First-principles data

With r²SCAN, we obtain for Sc2SbSe (R-3m) (-1.2% biaxial strain in the (11-20) plane) a cell volume per atom of 22.5 Å³ per atom. With HSE, we obtain for Ca1 Te1 (Pm-3m) (at 1 GPa) a cell volume per atom of 29.4 Å³ per atom. In experiments on Ca1 Te1 (Fm-3m) at ambient pressure, the volume is 31.93 Å³/atom (diffraction). With vdW-DF3-opt1, we obtain for Ag1 Au1 Cs2 Te2 (P-6m2) a cell volume per atom of 35.9 Å³ per atom. Calculations on Al2 C4 Ti3 W3 (P3m1) (-0.8% uniaxial strain along [0001]) with GGA-PBEsol yield a cell volume per atom of 12.0 Å³ per atom. With HSE06+D3, we obtain for C7H7ClO4 (P-1) a cell volume per atom of 10.3 Å³ per atom. When C7H7ClO4 (P-1) is measured, the volume is 10.36 Å³/atom (120 K, diffraction). Calculations on Co1 In2 Sc3 (P4/mmm) (at 10 GPa) with MACE-MPA-0 (machine-learned potential) yield a cell volume per atom of 18.2 Å³ per atom. With SevenNet-l3i5 (machine-learned potential), we obtain for ScAg5As (P4/mmm) (+1% biaxial strain in the (001) plane) a cell volume per atom of 20.0 Å³ per atom. With SevenNet-l3i5 (machine-learned potential), we obtain for Bi1 Ca1 Co1 La2 (Imma) (-0.5% biaxial strain in the (001) plane) a cell volume per atom of 31.2 Å³ per atom. With GGA-PBEsol, we obtain for PbSnSTe (P2/m) a cell volume per atom of 28.3 Å³ per atom. Calculations on N2 O1 Ta1 Y1 (P4mm) (at 2.5 GPa) with r²SCAN yield a cell volume per atom of 13.2 Å³ per atom. With WC, we obtain for 3R-AgGaO2 (+2.25% biaxial strain in the (0001) plane) a cell volume per atom of 12.5 Å³ per atom. As measured, unstrained AgGaO2 (Pna21) has a volume of 13.59 Å³/atom (293 K, diffraction). Calculations on Ca2 O8 Sn1 Ti2 (C2/m) (+3% uniaxial strain along [001]) with rigid-ion Morse (force field) yield a cell volume per atom of 13.3 Å³ per atom.